Calculated properties

Formula & Symmetry & Functional & Remark & top zone-centre optical mode [cm^-1] & measured \\
\hline
MgSiO$_{3}$ (magnesium metasilicate) & C2/m & rigid-ion Morse (force field) & without LO-TO splitting & 924 & MgSiO3 (R-3): highest zone-centre phonon = 802 cm⁻¹ (powder, 293 K, Raman spectroscopy) \\
ordered Hf$_{0.5}$Zr$_{0.5}$N & P$\bar{6}$m2 & PBEsol & without LO-TO splitting & 656 & - \\
In$_{2}$PBr & Pmn2$_{1}$ & LDA & without LO-TO splitting & 290 & - \\
ordered TiSi$_{0.5}$Ge$_{0.5}$ & C2/m & PBE & without LO-TO splitting & 364 & - \\
In$_{4}$AlP$_{4}$As & R3m & PBEsol & without LO-TO splitting & 427 & - \\
Cd4HgTe5 & R3m & MACE-MPA-0 (machine-learned potential) & without LO-TO splitting & 150 & - \\
InGaSe2 & R3m & PBE+D3(BJ) & without LO-TO splitting & 268 & - \\
BiSbSeTe$_{2}$ & P2/m & PET-OMAD-S+D3(BJ) (machine-learned potential) & without LO-TO splitting & 165 & - \\
GdEuO$_{2}$ & R3m & MACE-MPA-0 (machine-learned potential) & without LO-TO splitting & 333 & - \\
PbGeCSi & P3m1 & LDA & without LO-TO splitting & 710 & - \\
TiMoN & I$\bar{4}$m2 & MACE-MPA-0 (machine-learned potential) & without LO-TO splitting & 592 & - \\
LaBiO$_{2}$I$_{2}$ & P4mm & PBE+D3(BJ) & without LO-TO splitting & 436 & - \\
MoSi$_{3}$C$_{4}$ & P3m1 & PBEsol & without LO-TO splitting & 830 & - \\
MnFeCoNi & Pmm2 & MEAM (force field) & without LO-TO splitting & 266 & - \\
ordered BiSbSe0.5S0.5Te2 & Cm, #8 & MACE-MPA-0+D3(BJ) (machine-learned potential) & without LO-TO splitting & 208 & - \\
SnSi$_{2}$Ge$_{3}$ & I$\bar{4}$m2 & SevenNet-0 (machine-learned potential) & without LO-TO splitting & 334 & - \\
Ga$_{4}$AlP$_{4}$As & R3m & SevenNet-l3i5 (machine-learned potential) & without LO-TO splitting & 407 & - \\
Mg$_{2}$CdZn$_{2}$S$_{5}$ & R3m & PBEsol & without LO-TO splitting & 384 & - \\
In$_{4}$GaAs$_{4}$Sb & R3m & PBEsol & without LO-TO splitting & 245 & - \\
GdRuPdSi2 & I-4m2 & PBE & without LO-TO splitting & 418 & - \\
Cu2PdSn & P21/m & MACE-MPA-0 (machine-learned potential) & without LO-TO splitting & 190 & - \\
FeCoPt & Imm2 & EAM (force field) & without LO-TO splitting & 255 & - \\
MnFeTe$_{2}$ & P$\bar{3}$m1 & PET-OMat-S (machine-learned potential) & without LO-TO splitting & 202 & - \\
SnPtS$_{2}$Se$_{2}$ & Pm & PET-MAD-S 1.6+D3(BJ) (machine-learned potential) & without LO-TO splitting & 311 & - \\